DFT results

crystal; space group; case; lab value; theory; remark; result
Zn3SnS2Se2; Cmmm; -; -; PET-MAD-S 1.6 (machine-learned potential); -; volume per atom 19.5 Å³/atom
Sn3O4 (tin oxide); P2_1/c; (100)-plane biaxial strain: +2.4%; Sn3O4 (monoclinic, P21/c): highest zone-centre phonon = 700 cm⁻¹ (film, 295 K, Raman); rVV10; without LO-TO splitting; top zone-centre optical mode 619 cm⁻¹
MnZnCl2 (manganese zinc chloride); C2/m; -; -; PBEsol; -; "transverse wave speed c_T in a polycrystalline solid 1.358 km s⁻¹; Debye characteristic temperature from elastic data 155.3 K"
K2NiF4-type Ba2SnO4; -; +1.6% biaxial strain in (001), no Poisson relaxation; -; TM; -; "E(ε) − E(0) 5.712 meV atom⁻¹; mean in-plane stress (negative in compression) 3.694 GPa"